tantalum ruthenium phosphide TaRuP2 (space group Pmm2), keeping the TaNbP2 lattice by PBEsol -> average DOS within approximately ±0.2 eV of the Fermi level 0.623 states/eV per atom
In3Al3P2As4 (space group Cm), (010) biaxial strain, ε∥ = +1.6%, ε⊥ = 0 by PBEsol -> average nearest-neighbor distance ⟨dNN⟩ 2.501 Å, min. As–1NN distance 2.476 Å, largest As–ligand distance in the first coordination shell 2.658 Å
Hg2BiCl (space group R3m) by LDA (remark: doubtful: it relaxed to a cell whose proportions differ from the given one's by over 8%) -> formation energy per atom -0.12 eV atom⁻¹
calcium lead titanium oxide CaPbTi2O6 (space group Pmm2) by PBE+U (remark: doubtful: it relaxed to a cell whose proportions differ from the given one's by over 8%) -> calculated VBM–CBM gap 2.35 eV
rock-salt lead selenide (space group Fm-3m) by PBE+SOC -> volume 29.8 Å³/atom [measured: volume 28.71 Å³/atom (diffraction)]
wurtzite aluminum arsenide (space group P63mc) by PBEsol (remark: without LO-TO splitting) -> top zone-centre optical mode 357 cm-1 [measured: AlAs (zinc blende, F-43m): highest zone-centre phonon 363 cm⁻¹ (Raman)]
rutile germanium dioxide by AM05 (remark: doubtful: it includes the strain energy of another functional's geometry) -> relative total energy (P41212 phase taken as zero) -41.92 meV atom⁻¹
indium gallium sulfide InGa3S4 (space group P3m1), +3% uniaxial deformation along [1-100] by MACE-MPA-0+D3(BJ) (machine-learned potential) -> strain energy per atom 5.417 meV atom⁻¹, applied uniaxial stress (σ > 0 for tension) 2.421 GPa